GaAgCuMg (space group F-43m); r2SCAN meta-GGA; volume 15.4 Å³/atom
NbScBa2S6 (space group R-3m); r2SCAN meta-GGA; volume 24.6 Å³/atom
TiLaAs2 (space group R-3m); r2SCAN meta-GGA; volume 22.7 Å³/atom
PdTeO3 (space group P2_1/m); r2SCAN+rVV10; volume 15.1 Å³/atom
Mg3Pd2PtIn3 (space group P-62m); r2SCAN meta-GGA; volume 18.4 Å³/atom
ordered YSb0.25As0.75 (space group Cmmm); r2SCAN+rVV10; volume 25.7 Å³/atom
Ga2Ag9Ca3 (space group Immm); r2SCAN meta-GGA; volume 21.0 Å³/atom
Pd2Ti3Si3 (space group Cmcm); r2SCAN meta-GGA; volume 15.0 Å³/atom
Ru5Mo (space group Cm); r2SCAN meta-GGA; volume 13.8 Å³/atom
CdK2O2 (space group Pbcn); r2SCAN meta-GGA; volume 19.1 Å³/atom; vs observed: volume = 19.20 Å³/atom (diffraction)
IrCaBa2 (space group Immm); r2SCAN+rVV10; volume 42.2 Å³/atom
InAu3Mg2 (space group P4/mmm); r2SCAN meta-GGA; volume 18.4 Å³/atom
AgRuY4 (space group F-43m); r2SCAN meta-GGA; volume 25.6 Å³/atom
RhPd14Sn (space group Amm2); r2SCAN meta-GGA; volume 15.2 Å³/atom
PdCuBiSe3 (space group P2_12_12_1); r2SCAN meta-GGA; volume 23.1 Å³/atom; vs observed: volume = 22.66 Å³/atom (diffraction)
Cu3Ag2Al8 (space group Cmmm); r2SCAN meta-GGA; volume 16.1 Å³/atom
IrAl2In2Ba5O13Cl (space group P6_3/mmc); r2SCAN meta-GGA; volume 15.7 Å³/atom; vs observed: volume = 15.55 Å³/atom (diffraction)
Ir2V3Nb3 (space group Pmm2); r2SCAN meta-GGA; volume 15.4 Å³/atom
In6Au12Ca (space group R-3); r2SCAN meta-GGA; volume 20.4 Å³/atom
BaCsSb (space group P4/nmm); r2SCAN+rVV10; volume 51.6 Å³/atom
BiTeBr (space group P3m1); r2SCAN+rVV10; volume 35.1 Å³/atom
Pd8AuAl2 (space group C2/m); r2SCAN meta-GGA; volume 14.9 Å³/atom
Ca(XeF2)4(AsF6)2 (space group P21); r2SCAN+rVV10; volume 17.2 Å³/atom
InPuSn2Cl8 (space group P-1); r2SCAN+U; volume 32.2 Å³/atom
PmHBr2 (space group R3m); r2SCAN+rVV10; volume 23.6 Å³/atom
UKI2Br8 (space group P-1); r2SCAN+rVV10; volume 39.9 Å³/atom
Pd12La2As7 (space group P-3); r2SCAN meta-GGA; volume 17.4 Å³/atom
InPb2Br5 (space group P2_1/c); r2SCAN+rVV10; volume 31.0 Å³/atom
Pd2RhSc3 (space group P4/mmm); r2SCAN meta-GGA; volume 17.4 Å³/atom
NpI2Br2 (space group P2/m); r2SCAN+rVV10; volume 39.1 Å³/atom
TiZrCaSrO6 (space group F-43m); r2SCAN meta-GGA; volume 12.8 Å³/atom
In3Sc12Y (space group P4/mmm); r2SCAN meta-GGA; volume 24.2 Å³/atom